Computed values

formula, space group, method, V/N [Å³ per atom], experiment
antiperovskite PbSr3O, Pm-3m, r2SCAN+rVV10, 27.2, volume = 27.32 Å³/atom (diffraction)
GaAu3ZnSe4, P2/m, r2SCAN+rVV10, 23.4, -
Ga2SiO3, Cmc2_1, DFT-r2SCAN, 13.2, -
ZnBe12Ba, Fm-3c, DFT-r2SCAN, 11.2, -